Simulation summary

[HSE06@PBE] zinc-blende AlAs (F-43m), +1% biaxial strain in the (001) plane: computed Eg (direct) = 2.382 eV [experiment: unstrained AlAs (F-43m): smallest direct gap 3.13 eV (Γ point)]
[DFT (PBE)] rock salt CaSe (Fm-3m), +0.75% axial strain in the [110] direction: computed Eg (direct) = 2.986 eV [experiment: unstrained CaSe (NaCl type, Fm-3m): smallest direct gap 4.9 eV (single crystal, 2 K, direct gap at X point)]
[HSEsol] Bi2ScIn3Sb2Te12, sheet, +3% biaxial strain in its plane: computed Eg (direct) = 0.582 eV
[PBEsol+D3] monoclinic KCuH2O2 (C2): computed Eg (direct) = 2.442 eV
[GW (G₀W₀@PBE)] trigonal ScInN2 (P3m1), (0001)-plane biaxial strain: -2%: computed Eg (direct) = 2.173 eV
[DFT (PBE)] orthorhombic WMoSe2Te2 (Imm2), +1% axial strain in the [001] direction: computed Eg (direct) = 0.894 eV
[DFT (PBEsol)] In2GeSiO7 (Cm): computed Eg (direct) = 2.167 eV
[DFT (PBEsol)] monoclinic BaSrTi2O6 (Cm), biaxially strained by +1.6% in the (010) plane, cell otherwise fixed: computed Eg (direct) = 2.603 eV [experiment: BaSrTi2O6 (alloy, Pm-3m): smallest direct gap 3.96 eV (film, optical transmittance)]
[hybrid DFT (HSE06)] rhombohedral BiScO3 (R3c), with the lattice vectors of BiFeO3: computed Eg (direct) = 4.078 eV
[GLLB-SC] monoclinic Sn4AsF4Cl (Cm): computed Eg (direct) = 1.126 eV
[hybrid DFT (HSE06)] monoclinic Sb8Te3Se9 (Pm), under uniaxial strain of +1% in the [010] direction, other dimensions fixed: computed Eg (direct) = 0.912 eV
[DFT (LDA)] monoclinic SnCdO2 (Cm), with the lattice vectors of SnGeO2: computed Eg (direct) = 1.744 eV
[optB88-vdW] marcasite-type OsSb2, +2% axial strain in the [100] direction: computed Eg (direct) = 0.695 eV
[PBE0@PBE] Föppl-structure LiO: computed Eg (direct) = 5.227 eV [experiment: optical gap 3.0 eV (powder, 295 K, UV/Vis diffuse reflectance)]
[hybrid DFT (HSE06)] trigonal InAl2P3 (P3m1), with the lattice vectors of InAl2As3: computed Eg (direct) = 1.802 eV
[DFT (PBEsol)] HAlO2 (Pa-3): computed Eg (direct) = 5.420 eV